First-principles data

Crystal & Space group & System & experiment & Functional & Remark & Result \\
\hline
rhombohedral PdAu$_{2}$Pb$_{2}$ & #166 & - & - & DFT (r2SCAN) & - & formation enthalpy -0.13 eV per atom \\
AgMg2GaTe4 & I-42m & - & - & DFT (r2SCAN) & - & lattice contribution to the thermal conductivity at 300 K, maximized over direction (Boltzmann equation, r2SCAN functional) 2.72 W/(m·K) \\
monoclinic PtTeI$_{2}$ & #11 & (001) facet & - & r²SCAN+rVV10 & - & IP 5.92 eV \\
BiAlB$_2$O$_6$ & C2, no. 5 & - & - & r²SCAN with the gap of HSE06, with independent particles & - & largest principal value of the long-wavelength refractive index n$_{∞}$ 1.78; Wemple–DiDomenico oscillator energy 10.0 eV \\
chalcopyrite silver aluminum selenide & - & wavelength: 355, thickness: 2000, diameter: 50, bias: 3, gap: HSE06, bands: semilocal, hole mobility: 310 & - & HSE06, with r²SCAN's spin-orbit correction & with an input set by hand & calculated photodiode E$_{g}$ 2.26 eV \\
B1 thorium monoarsenide & - & spin polarization neglected & ThAs (Fm-3m): volume = 26.62 Å³/atom (diffraction) & DFT (r2SCAN) & - & mean atomic volume 27.2 Å³/atom \\
orthorhombic Sc$_{7}$Ge$_{2}$Te$_{2}$ & #44 & - & - & PBEsol, at 300 K with vibrations & - & PBEsol volume at 300 K including vibrational effects 21.91 Å³/atom \\
hexagonal ordered W$_{0.875}$Mo$_{0.125}$Se$_{2}$ & #187 & - & - & perturbation theory (r²SCAN) & - & optical dielectric constant (AMSET input) 11.9 \\